Simulation summary

Formula  Symmetry  Case  Theory  Remark  Result  measured
2H-CuAlO2  P63/mmc  temperature: 300, grain: 20, mass of: Cu, mass: 107.9  Boltzmann equation in r2SCAN, with Cu's mass set to 107.9  -  share of κ_lat due to interband phonon tunnelling at 300 K (r2SCAN, Boltzmann equation, mass substitution on one element) 0.34 %; 4-phonon to total scattering rate ratio τ_4ph⁻¹/τ_tot⁻¹ for heat-carrying modes with one element's mass rescaled (phonon BTE, r2SCAN, 300 K) 7.3 %; mean free path Λ50 at which the normalized cumulative κ_lat reaches 0.5 (r²SCAN BTE, one element's mass modified, T = 300 K) 99.9 nm; a-axis lattice thermal conductivity κ_lat at 300 K with mass substitution on one element (r2SCAN, phonon BTE) 55.04 W/(m K); κL along b at 300 K (r2SCAN, phonon BTE, modified mass for one element) 55.04 W/(m K); c-axis lattice thermal conductivity at 300 K from the Boltzmann transport equation in r2SCAN with the atomic mass of one element altered 72.66 W/(m K)  -
SrMg2F6  Pnma  temperature: 300  r²SCAN  -  κ_lat along the highest-conductivity axis (T = 300 K, r²SCAN) 5.52 W/(m K); lattice contribution to the thermal conductivity at 300 K (directional average, single isotope per element, r2SCAN + BTE) 4.44 W/(m K); 4-phonon to total scattering rate ratio for heat-carrying modes (phonon BTE, r2SCAN, 300 K) 5.0 %; r2SCAN BTE mean free path Λ50 at 50% thermal conductivity accumulation at 300 K 24.1 nm; a-axis lattice thermal conductivity at 300 K (r2SCAN, phonon BTE) 3.72 W/(m K); r2SCAN lattice thermal conductivity κL in the b direction at 300 K from the phonon Boltzmann equation 5.52 W/(m K)  -
Cu2ZnGaAlSe5  P1  -  a fit to the RPA's screening (on r2SCAN's bands)  -  inverse screening length μ 1.22 Å⁻¹  -
cubic Lu3MgAs3Te  I-43m  -  r²SCAN  -  bulk modulus B0 74 GPa  -
monoclinic Ga4GeSi2As6Se3  C2  -  r²SCAN  -  volume per atom 23 Å³ per atom  -
Hg2GeSe4  I-4  -  r2SCAN+rVV10  -  ρ_calc 7.09 g/cm³; energy relative to the most stable decomposition products -15 meV/atom; cohesive energy 2.61 eV atom⁻¹  density 7.223 g/cm³ (low-temperature tetragonal, 298 K, calculated from lattice parameters, X-ray)
BaPbLa2Ga2O8  P21  (10-1) surface  r²SCAN  -  IP 5.4 eV  -
hexagonal Nb3AlC2  P6_3/mmc  -  r²SCAN  -  volume per atom 13 Å³ per atom  -
orthorhombic Sn(OH)N  Cmc2_1  -  HSE06+D3  -  heat of formation -0.6 eV atom⁻¹  -
hexagonal AcBeSi  P6_3/mmc  -  r²SCAN  -  maximum local magnetic moment 0.14 Bohr magnetons; magnetic polarization J 0.10 T; abs(P(EF)) 24 %  -
rhombohedral LaBi2Te4I  R3m  -  HSE06 with spin-orbit coupling  -  HSE06 conduction-band-edge Rashba constant 3.32 eV Å; HSE06-calculated overall uniaxial share of spin polarisation at the conduction band edge 50 %; direct–fundamental bandgap difference ΔEg in HSE06 with SOC 0.00 eV; overall proportion of VBM spin polarization along one axis from HSE06 50 %; valley splitting at the valence band maximum (HSE06) 0.000 meV  -
monoclinic BiTiF7  P2_1  -  DD-r2SCANH with spin-orbit coupling  -  theoretical energy band gap 7.1 eV  -
tetragonal NbVO4  P-42_1m  -  r2SCAN+U  -  bulk modulus B0 217 GPa  -
Ti5Si2P2  Cmce  -  PBEsol  -  volume per atom 15 Å³ per atom  -
orthorhombic Y6Ni2Rh  Immm  -  Meep, on r2SCAN  -  WGP ER (λ = 193 nm) 10.0 dB; WGP transmission T (λ = 193 nm) 24 %  -
monoclinic Sr3Ag8TiNb3O13  C2  -  r2SCAN+rVV10  -  rigidity modulus 38 GPa; Young's modulus 105 GPa  -
Ba2LaGaTeSe4  Ima2  (101) surface  r²SCAN  may be polar  surface energy σ 0.5 J/m²  -
hexagonal LaInO3  P6_3cm  -  HSE06  -  net spin moment 0.0 μB per atom  -
tetragonal ordered Hf0.25Zr0.75Cu  P4mm  -  r²SCAN  -  net spin moment 0.0 μB per atom  -
B2 LuIr  Pm-3m  -  r²SCAN  -  volume per atom 19 Å³ per atom  volume 18.50 Å³/atom (diffraction)
tetragonal Ti4NbN4  I4/m  spin-orbit: if heavy  r²SCAN  -  logarithmic average phonon frequency ω_log 33.2 meV; defect-free London length λL calculated with r2SCAN, including the spin-orbit correction if any 65 nm; coherence length ξ of the defect-free superconductor from r2SCAN, with any correction for spin-orbit interaction 125 nm; relative spread of the superconducting gap over the Fermi surface (r2SCAN, with any SOC correction) 65 %; r2SCAN λ⟨ω²⟩ with spin-orbit correction where applied 922 meV²  -
orthorhombic Sc2TiO5  Cmc2_1  -  r²SCAN  -  electronic dielectric constant 4.39; lowest optical phonon frequency at Γ 114 cm⁻¹; highest phonon frequency at Γ with the non-analytical term correction 858 cm⁻¹; mean polar phonon frequency 269 cm⁻¹  -
orthorhombic CS2  Cmce  (001) facet  r2SCAN+rVV10  -  IP 6.5 eV  -
HgInSbTe  I212121  -  r²SCAN  -  heat of formation -0.2 eV atom⁻¹  -